Simulation summary

We ran r²SCAN+rVV10 on C<sub>11</sub>H<sub>20</sub>Cl<sub>3</sub>GaN<sub>2</sub> (P-1) and found that its volume is 9.9 Å³ per atom.
When Fr<sub>3</sub>CoF<sub>7</sub> (Pbam) is calculated with r²SCAN+U, the volume is 20.7 Å³ per atom.
When Zr<sub>5</sub>NbPd<sub>4</sub> (P4/mmm) is calculated with DFT (r2SCAN), the volume is 18.9 Å³ per atom.
We ran r²SCAN+rVV10 on Rb<sub>2</sub>SrCdP<sub>2</sub> (Pmc2<sub>1</sub>) and found that its volume is 28.2 Å³ per atom.
When Cs(NH<sub>3</sub>)<sub>2</sub>Cl (C2/c) is calculated with r²SCAN+rVV10, the volume is 13.1 Å³ per atom.
When C<sub>11</sub>H<sub>13</sub>NO (P2<sub>1</sub>) is calculated with r²SCAN+rVV10, the volume is 8.5 Å³ per atom.
When BaCa<sub>2</sub>CdBr<sub>8</sub> (P2/m) is calculated with r²SCAN+rVV10, the volume is 33.6 Å³ per atom.
When La<sub>4</sub>SiAs<sub>2</sub>S (P2/m) is calculated with r²SCAN+rVV10, the volume is 28.7 Å³ per atom.
We ran r²SCAN+rVV10 on Ni(H<sub>2</sub>PO<sub>2</sub>)<sub>2</sub>·6H<sub>2</sub>O (C2/c) and found that its volume is 8.6 Å³ per atom. Measurements on it find a volume of 9.18 Å³/atom (293 K, diffraction).
We ran DFT (r2SCAN) on YTi<sub>4</sub>Ir<sub>5</sub> (P4/mmm) and found that its volume is 15.9 Å³ per atom.
When GdMnO<sub>3</sub> (Pnma) is calculated with r²SCAN+U, the volume is 11.7 Å³ per atom. Experimentally, GdMnO3 (Pnma) has a volume of 11.59 Å³/atom (diffraction).
We ran r²SCAN+rVV10 on GeSeF (C2/m) and found that its volume is 22.8 Å³ per atom.
We ran DFT (r2SCAN) on LaZrTa<sub>3</sub>O<sub>11</sub> (C2) and found that its volume is 13.4 Å³ per atom.
When BaW(PO<sub>4</sub>)<sub>2</sub> (C2/m) is calculated with r²SCAN+U, the volume is 14.2 Å³ per atom.
We ran r²SCAN+U on BaCo(CO<sub>3</sub>)F<sub>2</sub> (P6<sub>3</sub>) and found that its volume is 12.6 Å³ per atom.
When BiMnO<sub>4</sub> (Cmmm) is calculated with r²SCAN+U, the volume is 12.0 Å³ per atom.
When Ba2GaAsP (Pmmn) is calculated with r²SCAN+rVV10, the volume is 30.2 Å³ per atom.
We ran r²SCAN+rVV10 on RbSrHgBr<sub>5</sub> (C2/c) and found that its volume is 37.8 Å³ per atom.
When Sc<sub>3</sub>CoGa<sub>5</sub> (P-62m) is calculated with DFT (r2SCAN), the volume is 16.7 Å³ per atom.
When C<sub>8</sub>H<sub>4</sub>FNO<sub>2</sub> (P2<sub>1</sub>/c) is calculated with r²SCAN+rVV10, the volume is 10.1 Å³ per atom.
When CsK2AcCl6 (P21/c) is calculated with r²SCAN+rVV10, the volume is 36.0 Å³ per atom.
When BaAg<sub>3</sub>Au<sub>2</sub> (P6/mmm) is calculated with DFT (r2SCAN), the volume is 22.5 Å³ per atom.
When C13H14Cl2N2Zn (P21/m) is calculated with r²SCAN+rVV10, the volume is 10.3 Å³ per atom.
When Sc2Zr3In3 (Pmmm) is calculated with DFT (r2SCAN), the volume is 22.4 Å³ per atom.
When C<sub>12</sub>H<sub>19</sub>BiN<sub>2</sub>O<sub>4</sub>S (Pc) is calculated with r²SCAN+rVV10, the volume is 10.2 Å³ per atom.
We ran r²SCAN+rVV10 on C₉H₄N₃OSTl (P2₁/c) and found that its volume is 12.5 Å³ per atom.
We ran r²SCAN+rVV10 on Sr<sub>2</sub>IrN (P4/mmm) and found that its volume is 26.9 Å³ per atom.
We ran r²SCAN+rVV10 on Rb<sub>2</sub>Ce<sub>2</sub>PuS<sub>6</sub> (C2/m) and found that its volume is 31.0 Å³ per atom.
We ran DFT (r2SCAN) on Ti<sub>4</sub>Pd<sub>2</sub>Zn<sub>5</sub> (P2/m) and found that its volume is 15.4 Å³ per atom.
When CaGa (Pnma) is calculated with DFT (r2SCAN), the volume is 26.3 Å³ per atom.
We ran DFT (r2SCAN) on Cs<sub>2</sub>MgMnH<sub>6</sub> (P-3m1) and found that its volume is 17.1 Å³ per atom.
We ran r²SCAN+U on TlFeW<sub>2</sub>O<sub>8</sub> (P-3m1) and found that its volume is 17.4 Å³ per atom.